Crystal & Symmetry & System & Method & Remark & Result & expt. \\
\hline
molybdenum disilicide (MoSi$_2$) & P4/mmm & on the lattice of MoAl2 & DFT-HSE06 & - & density of states within about 0.2 eV of the Fermi level 0.560 states/eV per atom & - \\
AuInZr & P6$_3$mc & - & DFT-r2SCAN & - & density of states within about 0.2 eV of the Fermi level 0.272 states/eV per atom & - \\
IrCu2 & P-3m1 & - & BEEF-vdW & - & density of states within about 0.2 eV of the Fermi level 0.748 states/eV per atom; mean Fermi velocity 4.001 10⁵ m/s; Drude plasma energy (mean over directions) 6.514 eV; Drude plasma energy (in the basal plane) 6.830 eV; Drude plasma energy (along c) 5.830 eV; resistivity times mean free path, ρλ (mean over directions) 8.015 10⁻¹⁶ Ω m² & - \\
CaPdAl6 & P4/mmm & -2.4% biaxial strain in the (001) plane, other dimensions held & DFT-PBEsol & - & density of states within about 0.2 eV of the Fermi level 0.290 states/eV per atom; energy relative to the unstrained cell 12.06 meV/atom; mean in-plane stress, positive in tension -4.480 GPa & - \\
B2 CoTi & Pm$\bar{3}$m & +4.5% shear strain between [001] and [110] & DFT-PBEsol & - & density of states within about 0.2 eV of the Fermi level 1.073 states/eV per atom; mean Fermi velocity 3.162 10⁵ m/s; spin polarisation near the Fermi level 17.74 %; largest spin moment on one atom 0.809 μB; energy relative to the unstrained cell 5.737 meV/atom; shear stress 3.117 GPa & - \\
HfNb$_5$Pd$_2$ & Immm & +2% biaxial strain in the (100) plane & DFT-r2SCAN & - & density of states within about 0.2 eV of the Fermi level 1.048 states/eV per atom; energy relative to the unstrained cell 4.899 meV/atom; mean in-plane stress, positive in tension 2.361 GPa & - \\
TaNb2 & Cmmm & - & v2-sregTM & - & density of states within about 0.2 eV of the Fermi level 1.469 states/eV per atom & - \\
AgCuSrZn & R3m & - & optB88-vdW & - & density of states within about 0.2 eV of the Fermi level 0.437 states/eV per atom; mean Fermi velocity 7.526 10⁵ m/s & - \\
AlNi$_2$Zr & Fm$\bar{3}$m & - & HISS & - & density of states within about 0.2 eV of the Fermi level 0.566 states/eV per atom; mean Fermi velocity 4.467 10⁵ m/s & - \\
diniobium nitride (Nb$_2$N) & P4$_2$/mnm & - & MN15-L & - & density of states within about 0.2 eV of the Fermi level 0.680 states/eV per atom & - \\
SrIrFeB2 & I-4m2 & - & vdW-DF & - & density of states within about 0.2 eV of the Fermi level 0.647 states/eV per atom; spin polarisation near the Fermi level -62.81 %; largest spin moment on one atom 0.891 μB & - \\
niobium monoxide (NbO) & Pm$\bar{3}$m & -0.5% uniaxial strain along [111] & DFT-r2SCAN & - & density of states within about 0.2 eV of the Fermi level 0.333 states/eV per atom; Drude plasma energy (mean over directions) 5.348 eV; Drude plasma energy (in the basal plane) 5.325 eV; Drude plasma energy (along c) 5.393 eV; resistivity times mean free path, ρλ (mean over directions) 11.24 10⁻¹⁶ Ω m²; resistivity times mean free path, ρλ (in the basal plane) 11.32 10⁻¹⁶ Ω m² & - \\
AuCuPtTi & I$\bar{4}$m2 & - & AM05 & - & density of states within about 0.2 eV of the Fermi level 0.797 states/eV per atom; mean Fermi velocity 1.638 10⁵ m/s & - \\
TaF2Cl2 & P2/c & at 4.5 GPa & DFT (LDA) & - & density of states within about 0.2 eV of the Fermi level 0.441 states/eV per atom & - \\
W3VN4 & Pm & - & AM05 & - & density of states within about 0.2 eV of the Fermi level 0.567 states/eV per atom & - \\
AgCoInPd & Pmmm & +4.5% shear strain between [001] and [010] & vdW-DF-C09 & doubtful: it relaxed to a cell whose proportions differ from the given one's by over 8% & density of states within about 0.2 eV of the Fermi level 0.954 states/eV per atom; mean Fermi velocity 2.008 10⁵ m/s; spin polarisation near the Fermi level -70.67 %; largest spin moment on one atom 1.147 μB; energy relative to the unstrained cell 5.252 meV/atom; shear stress 2.371 GPa & - \\
NV$_8$ & Fm$\bar{3}$m & - & optB86b-vdW & - & density of states within about 0.2 eV of the Fermi level 1.563 states/eV per atom & - \\
La$_2$Pt$_2$Zn & Immm & - & WC & - & density of states within about 0.2 eV of the Fermi level 0.706 states/eV per atom & - \\
dihafnium silicide (Hf$_2$Si) & I4/mcm & - & DFT (LDA) & - & density of states within about 0.2 eV of the Fermi level 0.410 states/eV per atom & - \\
Ru2Al2Ge & P-3m1 & - & DFT (LDA) & - & density of states within about 0.2 eV of the Fermi level 0.503 states/eV per atom & - \\
AgNi3Al4 & Cmmm & - & DFT (LDA) & - & density of states within about 0.2 eV of the Fermi level 0.316 states/eV per atom & - \\
NbPt$_2$Rh$_2$VZn$_2$ & C222 & - & DFT-PBEsol & - & density of states within about 0.2 eV of the Fermi level 0.511 states/eV per atom; spin polarisation near the Fermi level 36.46 %; largest spin moment on one atom 0.505 μB & - \\
tungsten diboride (WB$_2$) & R$\bar{3}$m & - & DFT-HSE06 & - & density of states within about 0.2 eV of the Fermi level 0.086 states/eV per atom & - \\
cobalt distannide (CoSn$_2$) & I4/mcm & +3% uniaxial strain along [110] & LDA+SOC & - & density of states within about 0.2 eV of the Fermi level 0.521 states/eV per atom & - \\
vanadium dioxide(R) & - & at 10 GPa & DFT-PBEsol & - & density of states within about 0.2 eV of the Fermi level 0.498 states/eV per atom; spin polarisation near the Fermi level 69.78 %; largest spin moment on one atom 0.819 μB & - \\
RuPtGa2 & Fm-3m & - & HISS & - & density of states within about 0.2 eV of the Fermi level 0.239 states/eV per atom & - \\
hcp Co & P63/mmc & +3% shear strain between [1-100] and [0001] & DFT-HSE06 & doubtful: it relaxed to a cell whose proportions differ from the given one's by over 8% & density of states within about 0.2 eV of the Fermi level 0.674 states/eV per atom; spin polarisation near the Fermi level -67.32 %; largest spin moment on one atom 2.226 μB; energy relative to the unstrained cell -0.411 meV/atom; shear stress -0.572 GPa & unstrained Co (P63/mmc): ordered moment 1.71 μB (powder, for Co) \\
Zr2HfGa5 & I4mm & - & vdW-DF3-opt1 & - & density of states within about 0.2 eV of the Fermi level 0.445 states/eV per atom & - \\
As$_3$BGa$_3$N & Cm & - & v2-sregTM & - & density of states within about 0.2 eV of the Fermi level 0.067 states/eV per atom & - \\
CHf$_3$Ta & Pm$\bar{3}$m & - & DFT-PBEsol & - & density of states within about 0.2 eV of the Fermi level 0.923 states/eV per atom; shear modulus (Hill average) 88.22 GPa; Young's modulus (Hill average) 225.3 GPa; elastic constant C11 283.0 GPa; elastic constant C12 110.9 GPa; elastic constant C44 89.70 GPa & - \\
SnSi4Ge2C & Pm & +2% biaxial strain in the (001) plane, other dimensions held & DFT-HSE06 & - & density of states within about 0.2 eV of the Fermi level 0.065 states/eV per atom; energy relative to the unstrained cell 10.22 meV/atom; mean in-plane stress, positive in tension 4.046 GPa & - \\
NiZr$_3$ & P4/mmm & - & LDA+SOC & - & density of states within about 0.2 eV of the Fermi level 0.763 states/eV per atom; mean Fermi velocity 3.531 10⁵ m/s & - \\